{"compound": "wurtzite GaAs", "space_group": "P63mc", "experiment": "GaAs (P63mc): highest zone-centre phonon 267 cm⁻¹ (nanostructure, Raman scattering at room temperature)", "method": "Tersoff (force field)", "remark": "without LO-TO splitting", "ω_max(Γ) [cm⁻¹]": 349}
{"compound": "MgNSc2", "space_group": "R-3m, No. 166", "method": "MACE-MPA-0 (machine-learned potential)", "shear modulus (VRH average) [GPa]": 42.13, "aggregate Young's modulus Y (VRH) [GPa]": 104.8, "elastic constant C11 [GPa]": 164.7, "elastic constant C12 [GPa]": 41.38, "elastic constant C13 [GPa]": 18.33, "elastic constant C33 [GPa]": 136.3}
{"compound": "BrFTl2", "space_group": "R-3m, No. 166", "method": "DD-RSH-CAM", "calculated direct gap E_g,dir [eV]": 3.413}
{"compound": "MgSe2Zn", "space_group": "R-3m, No. 166", "system": "biaxially strained by -1.2% in the (10-10) plane", "method": "PBEsol on HSE06 bands+SOC", "electron mobility (directional average, 300 K) [cm²/(V s)]": 140.7, "electron mobility at 300 K averaged over directions in the strained plane [cm²/(V s)]": 139.5, "μ_e at 300 K (⊥ strained plane) [cm²/(V s)]": 143.0}
{"compound": "Na2CoO2", "space_group": "R-3m", "method": "SevenNet-0 (machine-learned potential)", "remark": "without LO-TO splitting", "ω_max(Γ) [cm⁻¹]": 380}
{"compound": "Fe2PdPt", "space_group": "P4/mmm, No. 123", "method": "PBEsol+DMFT", "max. long-lived d moment (PM state) [Bohr magnetons]": 2.739, "max. d-shell μ_inst [Bohr magnetons]": 2.908}
{"compound": "Al2CO (aluminum monoxycarbide)", "space_group": "I-42d, No. 122", "method": "WC", "calculated direct gap E_g,dir [eV]": 2.211}
{"compound": "As4Au4CaSr3", "space_group": "C2/m, No. 12", "method": "SevenNet-l3i5 (machine-learned potential)", "shear modulus (VRH average) [GPa]": 21.45, "aggregate Young's modulus Y (VRH) [GPa]": 56.69, "maximum phonon frequency at Γ (simulation cell) [cm⁻¹]": 182.1, "VRH Poisson's ratio": 0.322, "polycrystalline longitudinal sound velocity [km/s]": 3.252, "polycrystalline shear wave velocity [km/s]": 1.668}
{"compound": "NaRhS2", "space_group": "P-3m1, No. 164", "method": "SevenNet-0 (machine-learned potential)", "K_0 [GPa]": 64}
{"compound": "Co2InZr", "space_group": "Immm, No. 71", "method": "r2SCAN", "density [g/cc]": 8.795, "mean nearest-neighbor separation [Å]": 2.708, "In–neighbour distance averaged over the 8 closest atoms [Å]": 2.708}
{"compound": "Al5As5B2P2", "space_group": "R3m, No. 160", "method": "PBEsol", "calculated direct gap E_g,dir [eV]": 0.324}
{"compound": "AlB2N3", "space_group": "P-4m2", "system": "+1.5% biaxial strain in the (001) plane", "method": "PBEsol", "calculated direct gap E_g,dir [eV]": 3.054}